Calculated properties

* HgLiCsSe2 in I-4m2: r²SCAN0 calculated lowest direct bandgap 2.603 eV
* hexagonal GaTe in P63/mmc, -2.4% uniaxial strain along [1-100]: HSE06+D3 calculated lowest direct bandgap 1.715 eV, E_strain 4.199 meV/atom, uniaxial stress (tension positive) -1.798 GPa [lab value: GaTe (P63/mmc): smallest direct gap = 1.45 eV (film, optical transmission)]
* Li2HfCl6 in R-3, -3% uniaxial strain along [11-20], other dimensions held: r²SCAN+rVV10 calculated lowest direct bandgap 4.674 eV
* SiBiTe3 in R-3: DD-r²SCANH calculated lowest direct bandgap 1.343 eV [lab value: band gap = 0.25 eV (infrared absorption edge)]
* AuCl in I41/amd, +3% biaxial strain in the (001) plane, other dimensions held: HSE06@PBE calculated lowest direct bandgap 2.786 eV
* SnCdSiO5 in C2/c, at a pressure of 8 GPa: optB88-vdW calculated lowest direct bandgap 2.371 eV
* AuCa2N in R3m: HSE06 hybrid DFT calculated lowest direct bandgap 1.192 eV
* SnCu4As10 in R3m: HSE12s+SOC calculated lowest direct bandgap 0.867 eV
* wurtzite gallium(III) phosphide in P6_3mc, at a pressure of 1 GPa: HSE06 hybrid DFT calculated lowest direct bandgap 2.235 eV [lab value: GaP (wurtzite, P63mc): band gap = 2.13 eV (nanostructure, 4 K)]
* SnInCaH in P3m1: HISS calculated lowest direct bandgap 1.772 eV, hole effective mass (harmonic mean over directions) 0.119 m0, Voigt–Reuss–Hill shear modulus 24.35 GPa, modulus of elasticity (Hill average) 61.02 GPa, c11 98.32 GPa, c12 41.79 GPa
* BiBaNa in F-43m: MS2 calculated lowest direct bandgap 1.321 eV
* Pb3GeO8 in R-3: HISS+SOC calculated lowest direct bandgap 1.018 eV
* Sn2SeS3 in R-3m, -1.2% biaxial strain parallel to (0001): DD-r²SCANH calculated lowest direct bandgap 1.892 eV
* Ga4PAsSb2 in I-4: GGA-PBEsol calculated lowest direct bandgap 0.461 eV
* mazorite (Ba3P2O8): HSE06 hybrid DFT calculated lowest direct bandgap 7.028 eV
* In2PAs in R3m, (0001) plane strained biaxially by +3%, remaining dimensions unchanged: HSE06 hybrid DFT calculated lowest direct bandgap 0.405 eV
* α-Bi2O3 in P21/c: vdW-DF3-opt1 calculated lowest direct bandgap 2.549 eV [lab value: Bi2O3 (β, tetragonal, P-421c): band gap = 2.58 eV]
* ZrCs2Br5I in I4mm, -1.6% biaxial strain parallel to (100): DD-RSH-CAM calculated lowest direct bandgap 4.612 eV
* ZnMg3O4 in P-6m2, +1% uniaxial strain parallel to [11-20]: HSE06 hybrid DFT calculated lowest direct bandgap 4.513 eV
* BiBa4Cl5 in Immm: DD-PBE0 calculated lowest direct bandgap 2.476 eV
* Cd4Zn2SeTe5 in P3m1: r²SCAN50 calculated lowest direct bandgap 3.662 eV
* InGaAl3N5 in R3m: HSE06 hybrid DFT calculated lowest direct bandgap 2.257 eV
* γ′-gallium(II) selenide, at a pressure of 3 GPa: GLLB-SC calculated lowest direct bandgap 1.550 eV [lab value: GaSe (phase not stated) at ambient pressure: smallest direct gap = 2.0 eV (single crystal, 298 K, E0 reflection peak at zone centre, same for both polarizations)]
* PbCaSr2S4 in P2/m: HSE06 hybrid DFT calculated lowest direct bandgap 3.260 eV
* TlGa3Al2N6 in P3m1: HLE17 calculated lowest direct bandgap 0.346 eV
* Li4RbCsCl6 in C2/m: HSE06 hybrid DFT calculated lowest direct bandgap 6.594 eV
* caesium cadmium chloride in P6_3/mmc: DD-r²SCANH calculated lowest direct bandgap 7.016 eV [lab value: CsCdCl3 (hexagonal perovskite, P63/mmc): optical gap = 5.13 eV (nanostructure, diffuse reflectance UV-vis)]
* HgNa2Cs2As2 in R-3m: GGA-PBEsol calculated lowest direct bandgap 0.775 eV
* LaSc2O4I in P4/mmm: HSE06 hybrid DFT calculated lowest direct bandgap 3.288 eV, hole effective mass (harmonic mean over directions) 0.572 m0
* CS14 in R-3m, at a pressure of 3 GPa: HSE06+D3 calculated lowest direct bandgap 3.409 eV
* ZnBe3S3Se in P3m1: HSE06 hybrid DFT calculated lowest direct bandgap 4.506 eV
* In3AlS2Se4 in Cm: DD-r²SCANH+SOC calculated lowest direct bandgap 2.978 eV